Calculated properties

[PBEsol] tetragonal TiNbN2 in P4/mmm, #123: theoretical band gap = 0.0 eV
[rVV10] rhombohedral FeTiCl6 in R3, #146: theoretical band gap = 0.2 eV
[HSE06@PBE] monoclinic SiO2 in Cc, #9, [100] axis strained uniaxially by -4.5%: theoretical band gap = 7.4 eV [lab value: unstrained SiO2 (phase not stated): band gap = 9.0 eV (300 K)]
[r2SCAN] rhombohedral BiSbTe3 in R3m, #160: theoretical band gap = 0.2 eV
[HSE06@PBE] ordered WTe1.5S0.5, ultrathin sheet: theoretical band gap = 1.7 eV
[PBE] trigonal Al2TaZr3C2 in P3m1, #156, [0001] axis strained uniaxially by -0.75%: theoretical band gap = 0.0 eV
[PBE] Ta7Fe6 in R-3m, +1.6% biaxial strain in the (0001) plane: theoretical band gap = 0.0 eV
[PBE] trigonal ordered Ga0.5Al0.5 in P-3m1, #164, biaxially strained by +3.6% in the (0001) plane: theoretical band gap = 0.0 eV
[PBE] orthorhombic GaIn2SbAs2 in Imm2, #44: theoretical band gap = 0.0 eV
[PBEsol] ferroelectric TaLiO3 in R3c, #161, +2.4% biaxial (11-20) strain at constant perpendicular cell length: theoretical band gap = 3.7 eV [lab value: unstrained TaLiO3 (R3c): band gap = 4.7 eV]
[PBEsol] orthorhombic HfSiO4 in Cmmm, #65, at a pressure of 1.5 GPa: theoretical band gap = 1.8 eV [lab value: HfSiO4 (amorphous) at ambient pressure: band gap = 6.0 eV]
[SCAN] tetragonal ordered CsGeCl1.5Br1.5 in P-4m2, #115: theoretical band gap = 1.0 eV
[PBEsol] ordered Sn0.5Ge0.5Bi2Te4, ultrathin sheet, biaxially strained in plane by +1.2%: theoretical band gap = 0.5 eV
[revPBE+D3(BJ)] orthorhombic ordered ZnS0.6Se0.2Te0.2 in Imm2, #44: theoretical band gap = 1.3 eV
[HSE06@PBE] SO2 in P43212: theoretical band gap = 4.2 eV
[GW (G₀W₀@PBE)] marcasite-type FeSe2, biaxially strained by +1% in the (010) plane: theoretical band gap = 0.5 eV [lab value: unstrained FeSe2 (Pnnm): band gap = 0.9 eV]
[HSE06@PBE] trigonal ordered InSe0.5S0.5 in P-3m1, #164: theoretical band gap = 1.2 eV
[HSEsol] tetragonal MoMgSr2O6 in I4/m, #87: theoretical band gap = 3.6 eV [lab value: band gap = 2.7 eV (powder, diffuse reflectance)]
[PBEsol] rhombohedral ordered OsGe0.25Si0.75 in R3, #146, biaxially strained by +1.5% in the (11-20) plane: theoretical band gap = 0.3 eV
[PBEsol] rhombohedral Ir8Nb2TaTi in R3m, #160: theoretical band gap = 0.0 eV
[HSE06@PBE] wurtzite ZnSe in P63mc, #186: theoretical band gap = 2.2 eV [lab value: band gap = 2.8 eV (wurtzite, 0 K, direct)]
[PBEsol] TaW2 in Fmmm, +0.75% uniaxial strain along [010]: theoretical band gap = 0.0 eV
[HSE06] cubic perovskite TiPbO3: theoretical band gap = 2.7 eV
[HSE06] trigonal ordered Ga0.5Al0.5N in P3m1, #156: theoretical band gap = 4.2 eV
[PBEsol] tetragonal GaAuCs2I6 in P4/mmm, #123: theoretical band gap = 0.0 eV
[r2SCAN] orthorhombic InI in Cmcm, #63: theoretical band gap = 1.5 eV
[GW (G₀W₀@PBE)] rhombohedral ordered In0.5Ga0.5AlO3 in R3, #146, at a pressure of 2.5 GPa: theoretical band gap = 5.3 eV
[vdW-DF-C09] CsKTeCl6 in F-43m: theoretical band gap = 2.2 eV
[LDA] trigonal ordered Si1.5Ge0.5C in P3m1, #156, at a pressure of 4.5 GPa: theoretical band gap = 0.0 eV
[HSE06@PBE] monoclinic LaGe2TaO6 in C2/m, #12: theoretical band gap = 3.1 eV
[HSE06@PBE] hexagonal ZnTe in P63mc, #186, +2% biaxial (0001) strain at constant perpendicular cell length: theoretical band gap = 1.9 eV [lab value: unstrained ZnTe (phase not stated): band gap = 2.25 eV (direct, mainly room-temperature values)]
[LDA] tetragonal SnO2 in I4/mmm, #139: theoretical band gap = 1.7 eV [lab value: SnO2 (P42/mnm): band gap = 3.5 eV (n-type electrode)]